First-principles data

Compound, Space group, Case, measured, Method, Average volume per atom [Å³/atom]
Ta2S5, "I4/mmm, No. 139", -, -, PBE, 34.4
ordered Cd0.5Hg0.5Te, "P-4m2, No. 115", -, -, PBE+D3(BJ), 35.1
cementite (iron carbide), -, under uniaxial strain of -1% in the [001] direction, "unstrained Fe3C (Pnma): volume = 9.66 Å³/atom (4 K, diffraction)", SevenNet-0 (machine-learned potential), 9.4
Ni2Pt3PdFe2, "Cmmm, No. 65", -, -, PBEsol, 13.1
Zn5STe4, R3m, +1.2% biaxial strain in the (0001) plane, -, Stillinger-Weber (force field), 26.9
Al3IrRu4Ti2, "P4mm, No. 99", -1.6% (001) biaxial strain, -, SevenNet-0 (machine-learned potential), 13.9
η-Fe5Si3, -, +1% (0001) biaxial strain, unstrained Fe5Si3 (P63/mcm): volume = 11.58 Å³/atom (diffraction), PBE, 11.6
BAlP2, "P-4m2, No. 115", -, -, MACE-MPA-0+D3(BJ) (machine-learned potential), 15.1